ScOsGe (P-62m), (20-21) surface; r2SCAN; surface energy σ 2.02 J m⁻²
CoPd3Si8 (Pm-3m), (111) surface, no spin; PBEsol; surface energy σ 1.14 J m⁻²
Ti5CuSb3 (P63/mcm), (10-10) surface; r2SCAN; E_ads(Cl) from r2SCAN -2.502 eV
MgScAlO4 (P2_1/m); HSE06; calculated band gap 6.10 eV
MgMnO3 (R-3), (0001) facet; r²SCAN+U; E_ads(H) on an anion -0.74 eV
In2GeTe (I-42d), (110) surface; HSE06, as a correction to r²SCAN+rVV10; E_vac − E_VBM (HSE06) 4.88 eV; HSE06 electron affinity of the most stable surface 4.22 eV
CdZn3Se4 (P-43m); HSE06; calculated minimum direct energy gap 2.16 eV [measured: CdZn3Se4 (alloy, F-43m): band gap = 2.46 eV (film, 15 K, photoluminescence)]
AgBiS (Pnma); HSE06; calculated minimum direct energy gap 0.61 eV; calculated E_g (with SOC) 0.00 eV
CdZn2TeSe2 (Cmc2_1); r²SCAN+rVV10; ΔH_f -0.69 eV per atom
FeCo2Al2 (I4/mmm), (110) facet, slab: large; RPBE; adsorption energy of atomic oxygen at the GGA-RPBE level -0.718 eV
Sr8Cr7O28(SeO4) (P1); evGW0; calculated band gap 5.89 eV
Zn3TeS2 (Cc); r²SCAN+rVV10, without spin-orbit coupling, at 300 K; conduction-band density of states effective mass 0.17 m0; hole density-of-states effective mass 1.02 m0
GdZnGe (P6_3/mmc), (11-28) facet; r2SCAN; surface energy σ 1.28 J m⁻²
Ca6Sn2O (Fm-3m), interstitial Mg; r²SCAN, against HSE06's band edges; depth of the deepest CTL from the closest band edge 0.07 eV
HoPdIn (P-62m), (20-21) surface; r2SCAN; surface energy σ 1.22 J m⁻²
LiMgIrAl (F-43m), (111) surface; r2SCAN; surface energy σ 1.09 J m⁻²
inverse perovskite Sc3InN, (310) facet; r2SCAN; surface energy σ 1.75 J m⁻²
LiAc2Ge3 (Fmmm); r²SCAN+rVV10; bulk modulus B 65 GPa
BaRh2Si9 (C2/c); DD-r²SCANH with spin-orbit coupling; calculated band gap 0.24 eV
Cr23C6-type Co23B6; r2SCAN; lowest energy change on exchanging the positions of two dissimilar atoms 1.26 eV
Sr3PbMgO6 (R-3c), spin-restricted; r2SCAN; density 6.03 g cm⁻³; E_coh per atom 4.90 eV per atom
ScRhO3 (P2_1/c), (10-1) facet; r2SCAN; surface energy σ 2.06 J m⁻²
Th2Ge (I4/mcm), (110) surface; r2SCAN (remark: on the second side of (110), with the saddle 0.56 eV below the gas); DFT-r2SCAN reaction barrier for H2O dissociation starting from the free molecule and clean surface 0.00 eV
GdPt2In5Sn2 (I-4m2); r2SCAN; maximum local magnetic moment 7.14 μ_B; net magnetization 0.00 T; abs(P(E_F)) 0.00 %; energy of the lowest non-ferromagnetic order relative to the ferromagnetic state -19 meV per magnetic atom